Calculated properties

Formula & Space group & Case & Theory & Remark & Result & experimental value \\
\hline
gamma-molybdenum monocarbide & - & - & optB88-vdW & - & electronic DOS in a window of about ±0.4 eV centered on the Fermi energy 0.239 states/eV per atom & - \\
TlAgS & P4/nmm & - & MN12-L & - & absorption edge at α = 10 μm⁻¹ 1.414 eV; reflectance at 589 nm 35.06 %; index of refraction at 589 nm 3.602; extinction coefficient at 589 nm 1.004; index of refraction at 193 nm 1.637; extinction coefficient at 193 nm 1.919 & - \\
CuAgAlFeS$_{4}$ & P2 & superlattice, 2/2 stacking & HSE06 & not the ground state & max. atomic spin moment m$_{s}$ 3.827 μ_B & - \\
4H-stannic selenide & P6$_{3}$mc & - & HSE06+D3 & - & effective mass of electrons 0.32 m0 & SnSe2 (trigonal, P-3m1): electron mass = 2.9 m_e (density-of-states) \\
VMoB3 & C2/m & 2 + 2 superlattice & HSE06 & - & electronic DOS in a window of about ±0.4 eV centered on the Fermi energy 0.279 states/eV per atom & - \\
AgAuZnGeTe$_{4}$ & P2 & superlattice, 2/2 stacking & optPBE-vdW & - & volume per atom 32 A^3/atom & - \\
calcium zinc oxysulfide & P6$_{3}$mc & - & SevenNet-0 (machine-learned potential) & - & volume per atom 18 A^3/atom & - \\
Si$_{2}$SnGe & P-4m2 & superlattice, 1/1 stacking & r2SCAN & - & mass density 4.253 g/cc; avg. NN distance r$_{NN}$ 2.474 Å; a-axis lattice constant 4.082 Å; lattice parameter c 5.800 Å; mean Ge–neighbor distance (4 nearest neighbors) 2.443 Å; mean Sn–neighbor distance (4 nearest neighbors) 2.567 Å & - \\
Zr$_{2}$Pd$_{4}$ZnGa & P-3m1 & superlattice, 1/1 stacking & PBEsol & - & computed band-gap energy 0.0 eV & - \\
Fe3Ru & P63/mmc & - & PBEsol & - & E$_{f}$ 0.0 eV/atom & - \\
Heusler Co2MnSi & Fm-3m & - & r2SCAN & doubtful: it includes the strain energy of another functional's geometry & E$_{f}$ -0.5 eV/atom & formation enthalpy = -169 kJ/mol, or -0.439 eV per atom (at 298 K, by direct synthesis calorimetry) \\
niobium(IV) sulfide & R3m & - & HISS & - & computed band-gap energy 0.0 eV & NbS2 (2H, P63/mmc): band gap = 0 eV (a metal, no gap) \\
TaCu2Pd & Pmmn & - & MS-PBEl & doubtful: it includes the strain energy of another functional's geometry & E$_{f}$ -0.1 eV/atom & - \\
CaCl2 & P42/mnm & - & PBEsol & - & static k value 7 & CaCl2 (deformed rutile, Pnnm): static permittivity = 10.5 \\
BaSrMg$_{6}$Ag$_{4}$ & Pmma & superlattice, 2/2 stacking & PET-OMat-S (machine-learned potential) & - & E$_{f}$ -0.2 eV/atom & - \\
B19 TiAu & - & - & r2SCAN & - & magnetic moment 0.6 Bohr magnetons per atom & - \\
Mo$_{2}$AsP & Pmm2 & superlattice, 1/1 stacking & MACE-MPA-0 (machine-learned potential) & - & volume per atom 15 A^3/atom & - \\
Mg$_{3}$ZnS$_{4}$ & P-43m & - & HSE03 & - & median energy of optical excitations 7.913 eV & - \\
La2FeRuGe2 & P-4m2 & 1 + 1 superlattice & r2SCAN & - & mass density 7.482 g/cc; avg. NN distance r$_{NN}$ 2.660 Å; a-axis lattice constant 4.275 Å; lattice parameter c 7.042 Å; mean Ru–neighbor distance (4 nearest neighbors) 2.474 Å; mean Fe–neighbor distance (4 nearest neighbors) 2.474 Å & - \\
InGaSSe2 & - & sheet, two layers, turned 180°, Se over Ga & r2SCAN+D3(BJ) & doubtful: the k-mesh, or the interpolation on it, may be too coarse & work function 4.0 eV & - \\
Mg4NiPdAl2 & P-6m2 & 3 + 3 superlattice & PBEsol & - & computed band-gap energy 0.0 eV & - \\
Sc4CoZnAlGa & R3m & 1 + 1 superlattice & BEEF-vdW & doubtful: it includes the strain energy of another functional's geometry & E$_{f}$ -0.4 eV/atom & - \\
LaYIr$_{2}$AlGa$_{2}$ & Cm & superlattice, 1/1 stacking & MACE-MPA-0 (machine-learned potential) & - & volume per atom 20 A^3/atom & - \\
Hf$_{3}$Zr$_{3}$MnInBi & P3 & superlattice, 2/2 stacking & PBEsol+DMFT & - & computed band-gap energy 0.0 eV & - \\
Ni$_{2}$Pd$_{2}$Si & Cmmm & superlattice, 3/3 stacking & PBEsol & - & E$_{f}$ -0.3 eV/atom & - \\
Hf$_{2}$Zr$_{2}$C$_{2}$SeS & P-6m2 & superlattice, 1/1 stacking & LDA & - & electronic DOS in a window of about ±0.4 eV centered on the Fermi energy 0.225 states/eV per atom & - \\
TaNbMn$_{2}$Ni$_{4}$ & P4/mmm & superlattice, 1/1 stacking & r2SCAN & - & mass density 10.09 g/cc; avg. NN distance r$_{NN}$ 2.606 Å; a-axis lattice constant 3.685 Å; lattice parameter c 7.497 Å; mean Ta–neighbor distance (12 nearest neighbors) 2.615 Å; mean Nb–neighbor distance (12 nearest neighbors) 2.627 Å & - \\
NbMoAs$_{2}$ & Pc & superlattice, 2/2 stacking & r2SCAN & - & electronic DOS in a window of about ±0.4 eV centered on the Fermi energy 0.494 states/eV per atom; G$_{VRH}$ 102.2 GPa; modulus of elasticity (Hill average) 258.4 GPa; Poisson's ratio from the Hill-averaged bulk and shear moduli 0.265; longitudinal wave speed c$_{L}$ in a polycrystal 6.183 km s⁻¹; polycrystalline shear wave velocity 3.498 km s⁻¹ & - \\
strontium dioxide & C2/c & - & HSE06 & - & mean Sr–neighbor distance (8 nearest neighbors) 2.563 Å & - \\
RhSnS & P2$_{1}$/c & - & r2SCAN & doubtful: the gap is so narrow that the bands may be inverted & hole eff. mass (directional harmonic avg.) 0.346 m0 & - \\
Au$_{4}$TiCu & C2/m & superlattice, 2/2 stacking & r2SCAN & - & computed band-gap energy 0.0 eV & - \\
CrMnAs2 & Pmn21 & - & optB86b-vdW & - & electronic DOS in a window of about ±0.4 eV centered on the Fermi energy 0.715 states/eV per atom; degree of spin polarisation around E$_{F}$ -8.58 %; max. atomic spin moment m$_{s}$ 2.060 μ_B & - \\